| compound | symmetry | system | measured | method | remark | result |
|---|---|---|---|---|---|---|
| cubic PbTiO3 | Pm-3m | started as Pm-3m | - | GW (G₀W₀@PBE) | - | computed E_gap 2.82 eV |
| hexagonal Sr2NaAsCl2 | P-6m2 | - | - | r2SCAN | - | mean atomic volume 29.7 Å³/atom |
| Pb2Zn2S3Se | P3m1 | - | - | rev-vdW-DF2 | doubtful: it includes the strain energy of another functional's geometry | ΔH_f -0.59 eV/atom |
| cubic Co4WTi | F-43m | - | - | PBEsol | - | ΔH_f -0.16 eV/atom |
| tetragonal Bi2VSr | I4/mmm | - | - | optB88-vdW | - | magnetic moment per atom 0.73 μB/atom |
| SiO2 | Fd-3m | -1% biaxial strain in the (111) plane | - | Tersoff (force field) | - | elastic strain energy 1.994 meV atom⁻¹; direction-averaged in-plane stress σ_ip (positive for tension) -1.744 GPa |
| trigonal GaInPAs | P3m1 | - | - | PBE | - | mean atomic volume 25.2 Å³/atom |
| tetragonal Zr2Ag | I4/mmm | - | volume = 21.08 Å³/atom (diffraction) | MACE-MPA-0 (machine-learned potential) | - | mean atomic volume 21.5 Å³/atom |
| orthorhombic GaScYN3 | Imm2 | at 5 GPa | - | PBEsol | - | mean atomic volume 11.5 Å³/atom |
| orthorhombic NiSi | Pmmn | +2.4% uniaxial strain along [010] | unstrained NiSi (Pnma): volume = 12.15 Å³/atom (diffraction) | PET-OMat-S (machine-learned potential) | - | mean atomic volume 11.6 Å³/atom |
| hexagonal ordered In0.5Ga0.5S | P63mc | +3% biaxial strain in the (0001) plane, other dimensions held | - | LDA | - | computed lowest direct bandgap 0.357 eV |
| K2TaBiO6 | P4/mmm | - | - | revTPSS | - | ΔH_f -1.84 eV/atom |
| ZrSe2 | P-3m1 | - | - | PBE+D3(BJ) | - | G_VRH 26.66 GPa; isotropic Young's modulus in the Voigt–Reuss–Hill (VRH) scheme 64.00 GPa; second-order elastic constant C11 110.5 GPa; second-order elastic constant C12 22.15 GPa; second-order elastic constant C13 8.76 GPa; second-order elastic constant C33 48.68 GPa |
| α-AlLiO2 | R-3m | -1.5% uniaxial strain along [0001], other dimensions held | - | HSE06@PBE | - | computed E_gap 8.09 eV |
| rock-salt TiN | Fm-3m | - | formation enthalpy = -337.86 kJ/mol, or -1.7508 eV/atom (298 K) | r2SCAN | - | ΔH_f -1.98 eV/atom |
| zinc-blende AlP | F-43m | +1.5% biaxial strain in the (001) plane | - | r2SCAN | - | elastic strain energy 3.710 meV atom⁻¹; direction-averaged in-plane stress σ_ip (positive for tension) 1.983 GPa |
| orthorhombic B3Sb2As | Imm2 | +1.5% biaxial strain in the (001) plane | - | MACE-MPA-0 (machine-learned potential) | - | mean atomic volume 17.0 Å³/atom |
| R-Nb2O5 | C2/m | +2% uniaxial strain along [100] | Nb2O5 (phase not stated): band gap = 3.4 eV (n-type) | HSE06@PBE | - | computed E_gap 4.04 eV |
| trigonal Sn2ZrBa3O9 | P-3m1 | - | - | SevenNet-l3i5 (machine-learned potential) | - | incompressibility 145 GPa |
| orthorhombic TiCaO3 | Amm2 | - | TiCaO3 (orthorhombic perovskite, Pnma): smallest direct gap = 3.5 eV (Gamma-Gamma, approximate) | GW (G₀W₀@PBE) | - | computed lowest direct bandgap 4.645 eV |
| orthorhombic EuH2 | Pnma | +0.75% biaxial strain in the (001) plane | EuH2 (Pnma): a = 6.239, b = 3.796, c = 7.196 Å (diffraction, on the paper's own axes) | PBEsol | - | a 5.977 angstrom; unit-cell edge length b 3.655 angstrom; length of lattice vector c 6.869 angstrom; crystallographic density D_x 6.816 g/cm³; ⟨d_NN⟩ 2.346 angstrom; d_min(H–first shell) 2.287 angstrom |
| KCaCO3F | P-6m2 | -2.4% biaxial strain in the (0001) plane | - | PBEsol | - | minimum optical phonon frequency ω_min at the Γ point (imaginary modes negative) 128.0 cm⁻¹; average ε_∞ 2.494; static refractive index n(0) averaged over directions 1.579; birefringence n_∥ − n_⊥ relative to the optic axis -0.133 |
| tetragonal Sr2Cs5As3 | I4/mmm | -0.75% biaxial strain in the (100) plane | - | PET-MAD-S 1.6 (machine-learned potential) | - | mean atomic volume 41.8 Å³/atom |
| LiCNi3 | Pm-3m | - | - | PBE | - | crystallographic density D_x 6.101 g/cm³; ⟨d_NN⟩ 2.035 angstrom; a 3.758 angstrom; average Li-site bond length (12 nearest neighbors) 2.657 angstrom |
| monoclinic Ni3PdGe4 | Pm | +3% uniaxial strain along [010] | - | PBE | - | density of states N(E) averaged over approximately E_F ± 0.2 eV 0.336 states/eV per atom; elastic strain energy 3.669 meV atom⁻¹; σ_uniaxial (tensile > 0) 2.605 GPa |
| tetragonal Pb2NaTlI6 | P4/mmm | - | - | PBEsol | - | minimum optical phonon frequency ω_min at the Γ point (imaginary modes negative) -77.03 cm⁻¹ |
| tetragonal Al2GaInSb4 | P-42m | - | - | PBE | - | second-order elastic constant C33 68.44 GPa; second-order elastic constant C44 32.89 GPa |
| C15 Al2Y | - | - | - | PBEsol | - | minimum optical phonon frequency ω_min at the Γ point (imaginary modes negative) 159.0 cm⁻¹ |
| trigonal Al4TeSeS2 | P3m1 | on the lattice of Ga4TeSeS2 | - | LAK | - | computed lowest direct bandgap 2.108 eV |
| tetragonal Cu2ZnP2 | I4/mmm | - | - | PBEsol | - | density of states N(E) averaged over approximately E_F ± 0.2 eV 0.312 states/eV per atom; isotropically averaged Drude plasma energy 6.016 eV; intraband plasma frequency ω_p (E ∥ ab) 6.563 eV; unscreened plasma frequency along c 4.738 eV; ρ_0λ averaged over transport directions 10.89 10⁻¹⁶ Ω m²; ρλ perpendicular to the c-axis 9.237 10⁻¹⁶ Ω m² |
| monoclinic ordered Ga0.75Al0.25As | Cm | -4.5% biaxial strain in the (010) plane | - | LDA | - | elastic strain energy 44.18 meV atom⁻¹; direction-averaged in-plane stress σ_ip (positive for tension) -6.801 GPa |
| YSc2InN4 | Pmm2 | +2% biaxial strain in the (001) plane | - | LDA | - | computed lowest direct bandgap 0.643 eV |